DFT results

SrZrSbAsO8 [Cm] / DFT (r2SCAN) (remark: doubtful) / directionally averaged hole effective mass (harmonic mean) 4.296 m_0
SnCoMg [P4/nmm, No. 129] / DFT (PBEsol) (remark: without LO-TO splitting) / highest phonon wavenumber at q = 0 (without LO–TO splitting) 268 cm⁻¹
Al$_{2}$CoPt$_{2}$MnTi$_{2}$ [C222, No. 21], C222 ordered phase / DFT (r2SCAN) (remark: doubtful) / volume 14 Å^3/atom
Zn$_{2}$Rh$_{4}$TiGe [P4/mmm, No. 123], P4/mmm chemical order, 67% hetero-pairs / hybrid DFT (HSE06) / theoretical energy band gap 0.0 eV
orthorhombic SnTi$_{3}$, -4.5% (001) biaxial strain / DFT (r2SCAN) / volume 17 Å^3/atom
W$_{5}$Al$_{2}$ [R$\bar{3}$m, No. 166] / PET-MAD-S 1.6 (machine-learned potential) (remark: without LO-TO splitting) / highest phonon wavenumber at q = 0 (without LO–TO splitting) 321 cm⁻¹
SnCr$_{2}$Nb$_{6}$ [Imm2, No. 44], biaxially strained by +3% in the (001) plane, cell otherwise fixed / DFT (r2SCAN) / DOS within ~0.2 eV of E$_{F}$ 1.019 states/eV per atom / elastic strain energy 33.12 meV/atom / avg. in-plane stress (+ = tension) 10.23 GPa
ordered Hf$_{0.5}$Ti$_{0.5}$MnCu$_{4}$Ga$_{2}$ [I4/mmm, No. 139] / DFT (PBEsol) / DOS within ~0.4 eV of E$_{F}$ 0.364 states/eV per atom / spin polarisation in the vicinity of the Fermi level 6.85 % / max. atomic spin moment m$_{s}$ 3.500 μB
La$_{3}$S$_{4}$ [I$\bar{4}$3d, No. 220] / DFT (PBEsol) / Poisson's ratio (Hill) 0.296 / polycrystalline longitudinal sound velocity 4.940 km/s / transverse acoustic velocity v$_{T}$ in polycrystalline form 2.658 km/s / elastic-constant Debye temperature T$_{D}$ 311.6 K [experiment: Debye temperature = 227 K (calorimetric, low-temperature heat capacity)]
Nd3GeN [Pm-3m] / PET-OMat-S (machine-learned potential) (remark: without LO-TO splitting) / highest phonon wavenumber at q = 0 (without LO–TO splitting) 394 cm⁻¹
YbCs$_{2}$BrCl$_{3}$ [Cmcm, No. 63] / hybrid DFT (HSE06) / energy relative to the ordered Immm structure -30.18 meV/atom
PbGe$_{2}$F$_{6}$ [C2/m, No. 12] / GLLB-SC / directionally averaged hole effective mass (harmonic mean) 1.686 m_0
CI$_{3}$F [Pnma, No. 62] / rVV10 / volume 31 Å^3/atom
potassium zirconium fluoride [P$\bar{6}$2m, No. 189] / DFT (r2SCAN) / elastic stiffness constant C$_{33}$ 139.7 GPa / elastic stiffness constant C$_{44}$ 21.57 GPa / Poisson's ratio (Hill) 0.294 / polycrystalline longitudinal sound velocity 5.045 km/s / transverse acoustic velocity v$_{T}$ in polycrystalline form 2.726 km/s / elastic-constant Debye temperature T$_{D}$ 377.7 K
AlPtV [P6$_{3}$/mmc, No. 194] / DFT (PBEsol) / DOS within ~0.2 eV of E$_{F}$ 1.070 states/eV per atom / spin polarisation in the vicinity of the Fermi level 6.88 % / max. atomic spin moment m$_{s}$ 0.134 μB
Ga$_{4}$AuPt$_{3}$ [P4/mmm, No. 123] / PET-OMAD-S (machine-learned potential) (remark: doubtful: it relaxed to a cell whose proportions differ from the given one's by over 8%) / lowest optical phonon frequency at Γ (imaginary shown as negative) 26.11 cm⁻¹
Zr6CrSb2 [P-62m], -0.5% uniaxial strain along [1-100] / MVS / DOS within ~0.2 eV of E$_{F}$ 0.864 states/eV per atom
Ag$_{3}$K$_{3}$SbAs [R3m, No. 160], at 6 gigapascals / SOGGA11 / theoretical minimum direct energy gap 0.952 eV
NiPb$_{3}$N$_{2}$O [P4/mmm, No. 123] / r2SCAN+SOC / DOS within ~0.2 eV of E$_{F}$ 0.433 states/eV per atom / max. atomic spin moment m$_{s}$ 0.771 μB / largest magnitude of the atomic orbital moment μ$_{L}$ 0.021 μB
Sc$_{10}$Sb$_{3}$P$_{5}$Te$_{2}$ [Amm2, No. 38] / DFT (PBEsol) / E$_{form}$ -1.2 eV per atom
TlNa$_{2}$AsO$_{4}$ [I$\bar{4}$2m, No. 121] / hybrid DFT (HSE06) / E$_{form}$ -1.5 eV per atom
ZnLiNaO$_{2}$ [P3m1, No. 156], under uniaxial strain of -3.6% in the [0001] direction / hybrid DFT (HSE06) / theoretical minimum direct energy gap 3.439 eV / directionally averaged hole effective mass (harmonic mean) 1.134 m_0 / elastic strain energy 5.275 meV/atom / uniaxial stress σ (positive in tension) -4.083 GPa
GaScN2 [P-3m1] / rev-vdW-DF2 / E$_{form}$ -1.1 eV per atom
Sc$_{2}$O$_{2}$Se [P$\bar{3}$m1, No. 164] / DFT (PBEsol) / elastic-constant Debye temperature T$_{D}$ 545.3 K
Ag$_{5}$Pt$_{3}$ [Cmmm, No. 65] / DFT (r2SCAN) / Hill-averaged shear modulus G$_{H}$ 36.61 GPa / modulus of elasticity (Hill average) 101.6 GPa / energy per atom referenced to the R$\bar{3}$m structure 46.15 meV/atom / Poisson's ratio (Hill) 0.388 / polycrystalline longitudinal sound velocity 3.754 km/s / transverse acoustic velocity v$_{T}$ in polycrystalline form 1.605 km/s
ordered Sn$_{0.2}$Ge$_{0.7}$Si$_{0.1}$ [Cm, No. 8] / N12 / DOS within ~0.2 eV of E$_{F}$ 0.025 states/eV per atom
CdAgPS$_{4}$ [I$\bar{4}$, No. 82], in the unit cell of NaCdPS$_{4}$ / DFT (r2SCAN) (remark: doubtful) / directionally averaged hole effective mass (harmonic mean) 1.108 m_0
MgCo$_{2}$Si [Fm$\bar{3}$m, No. 225] / DFT (PBEsol) / bulk modulus B 184 GPa
Rh$_{5}$ZnTi$_{2}$ [I4/mmm, No. 139] / PET-OMAD-S (machine-learned potential) / elastic stiffness constant C$_{44}$ 140.6 GPa / Poisson's ratio (Hill) 0.285 / polycrystalline longitudinal sound velocity 5.901 km/s / transverse acoustic velocity v$_{T}$ in polycrystalline form 3.234 km/s / elastic-constant Debye temperature T$_{D}$ 449.1 K
Mn$_{5}$Si$_{3}$ [P6$_{3}$/mcm, No. 193], -0.5% (0001) biaxial strain / PET-MAD-S 1.6 (machine-learned potential) / volume 11 Å^3/atom [experiment: unstrained Mn5Si3 (P63/mcm): volume = 12.38 Å³/atom (diffraction)]
Sn$_{4}$NiAuPd$_{2}$ [P$\bar{3}$m1, No. 164] / DFT (r2SCAN) / DOS within ~0.2 eV of E$_{F}$ 0.410 states/eV per atom / Hill-averaged shear modulus G$_{H}$ 31.70 GPa / modulus of elasticity (Hill average) 86.84 GPa / elastic stiffness constant C$_{11}$ 136.6 GPa / elastic stiffness constant C$_{12}$ 100.8 GPa / elastic stiffness constant C$_{13}$ 94.73 GPa
ordered WS$_{0.5}$Se$_{0.5}$Te [P3m1, No. 156] / hybrid DFT (HSE06) / theoretical minimum direct energy gap 0.590 eV